Simulation summary

MACE-MPA-0 (machine-learned potential) gives Ag₂CdSiSe₄ [Ama2] a highest Γ-point phonon frequency of the simulation cell of 392.2 cm⁻¹ and an energy relative to the ordered I-4 structure of 5.909 meV per atom.

rev-vdW-DF2 predicts that AsS [P6₃/mmc] has an average volume per atom of 18.8 Å³ per atom. In the lab, AsS (P21/c) shows a volume of 24.98 Å³/atom (diffraction).

DFT-PBE gives cubic BaZrO₃ [Pm-3m] (-1.5% biaxial strain in the (001) plane) a computed minimum vertical band gap of 3.413 eV. In experiments on unstrained BaZrO3 (cubic perovskite, Pm-3m), the smallest direct gap is 4.89 eV (UV-visible transmittance).

LAK predicts that MoVP₂F₂ [P-6m2] has a computed bandgap energy of 0.00 eV.

PET-MAD-S 1.6 (machine-learned potential) gives SrCaMoWO₈ [I-4] (+1% biaxial strain in the (001) plane) a strain energy of 1.305 meV per atom and a direction-averaged in-plane stress σip (positive for tension) of 1.499 GPa.

DFT-r2SCAN predicts that HfTiN₂ [C2/m] (C2/m order) has a unit-cell parameter a of 10.33 Å, a b-axis length of 3.113 Å, a c lattice constant of 8.791 Å, a D_calc of 9.934 g/cm³, a mean NN distance of 2.137 Å and a lattice angle β of the conventional cell of 115.5 °.

PET-MAD-S 1.6 (machine-learned potential) predicts that Sn₃N₄ [I-43d] has a modulus of rigidity (Hill average) of 44.74 GPa, an isotropic Young's modulus in the Voigt–Reuss–Hill (VRH) scheme of 116.6 GPa, an elastic modulus C11 of 124.5 GPa, an elastic modulus C12 of 85.40 GPa and an elastic modulus C44 of 77.03 GPa. When Sn3N4 (γ, spinel, Fd-3m) is measured, the shear modulus is 64 GPa (nanoindentation).

DFT-PBEsol gives In₂AlAs₃ [I-4m2] an average volume per atom of 26.3 Å³ per atom.

r2SCAN+D4 predicts that fluorite-type Al₂Cu (-1% biaxial strain in the (001) plane) has a computed bandgap energy of 0.00 eV. In the lab, unstrained Al2Cu (Al2Cu type, I4/mcm) shows a band gap of 0 eV (a metal, no gap).

DFT (LDA) gives CaMgGe [F-43m] a computed bandgap energy of 0.70 eV.

MS2 predicts that Li2ScYS4 [C2/m] has an average volume per atom of 19.0 Å³ per atom.

SCAN predicts that half-Heusler HfNiSi (+2.25% uniaxial strain along [001]) has an average volume per atom of 15.8 Å³ per atom.

HSE06@PBE predicts that In3P2N [Cmc21] has a computed minimum vertical band gap of 1.042 eV.

DFT-PBE predicts that SnPbSi₆ [P-42m] has an average volume per atom of 24.4 Å³ per atom.

DFT-PBE gives Co3NiSi8 [Pm-3m] (+1.6% uniaxial strain along [001]) a density of states N(E) averaged over approximately EF ± 0.4 eV of 0.305 states/eV per atom, a strain energy of 0.903 meV per atom and a uniaxial normal stress (compression negative) of 1.544 GPa.

PET-OMAD-S (machine-learned potential) predicts that HfTa3C4 [Pm-3m] has a longitudinal sound velocity vl (polycrystalline) of 5.949 km/s, a polycrystalline transverse sound velocity of 3.362 km/s and a Debye characteristic temperature from elastic data of 497.6 K.

PET-MAD-S 1.6 (machine-learned potential) gives In₂GaTe₂Se [Immm] a modulus of rigidity (Hill average) of 21.56 GPa, an isotropic Young's modulus in the Voigt–Reuss–Hill (VRH) scheme of 55.39 GPa, a VRH Poisson's ratio of 0.285, a longitudinal sound velocity vl (polycrystalline) of 3.326 km/s, a polycrystalline transverse sound velocity of 1.825 km/s and a Debye characteristic temperature from elastic data of 201.7 K.

PET-MAD-S 1.6+D3(BJ) (machine-learned potential) predicts that monoclinic InSe [C2/m] (+3.6% biaxial strain in the (001) plane) has an average volume per atom of 26.4 Å³ per atom.

DFT-PBEsol predicts that PtCo₃Si₄ [Amm2] has a D_calc of 8.553 g/cm³, a mean NN distance of 2.334 Å, a unit-cell parameter a of 3.428 Å, a b-axis length of 5.662 Å, a c lattice constant of 9.687 Å and a mean first-shell distance at the Co site of 2.505 Å.

MACE-MPA-0+D3(BJ) (machine-learned potential) predicts that ZnAl2SiO6 [P-3m1] (at 3 GPa) has an average volume per atom of 9.9 Å³ per atom.

PET-OMat-S (machine-learned potential) gives Fe₃Ni₄Hg [Pmmm] an E_form of 0.09 eV per atom.

DFT-r2SCAN gives LaFeAl₂O₆ [I-42m] (remark: not the ground state) a CBM effective mass of 2.18 m_0.

DFT-PBE gives Si₂As₃PO₁₄ [P1] a computed minimum vertical band gap of 2.830 eV.

DFT-PBE gives zinc-blende InAs (+0.75% uniaxial strain along [111]) (remark: without LO-TO splitting) a highest optical phonon frequency at Γ of 200 cm⁻¹. In experiments on unstrained InAs (F-43m), the highest zone-centre phonon is 216.3 cm⁻¹ (Raman line scan).